Simulation summary

harmonic transition-state theory on optB88-vdW//rev-vdW-DF2 predicts that dissociation of adsorbed cyclo[CH2CH2CH2CH2CH2CH] into cyclo[CH2CH2CH2CH2CHCH]* and H* on Ir(111) (remark: the same calculation in rev-vdW-DF2 missed its lab check on barriers) has a log10 of the forward rate coefficient in s⁻¹ at 200 °C of 6.9, a log10 of the forward rate coefficient in s⁻¹ at 300 °C of 8.0, a log10 of the forward rate coefficient in s⁻¹ at 400 °C of 8.9 and a log10 of the reverse rate constant in s⁻¹ at 300 °C, per site at unit coverages of 6.9.

DFT-r2SCAN predicts that Sc-substituted wurtzite GaN (8.33% cation-site substitution) ((0001) film at +3% biaxial strain, one quasi-random Ga44Sc4N48 cell) (remark: not checked against measurements) has a thickness-extensional coupling factor squared, k_t² of 6.3 %.

LDA on rescaled PBEsol geometries predicts that a (430) slab of NiAl (nickel monoaluminide) (Pm-3m, No. 221) (unreconstructed, vicinal to (110), second lowest-energy edge termination in PBEsol at midway chemical potentials, whose least coordinated atom is Ni with 8 neighbours, with 0.5 fewer Al atoms per period than the crystal and its terraces would have) (remark: not checked against measurements) has a workfunction of 4.91 eV. Measurements on NiAl (CsCl structure (B2), Pm-3m) find a work function of 4.81 eV ((110) face, photoemission low-energy cutoff).

DD-RSH-CAM gives Ir_{Ga} in wurtzite gallium nitride a spectral width of the emission at room temperature (e⁻ capture, initial q = +2) of 0.57 eV.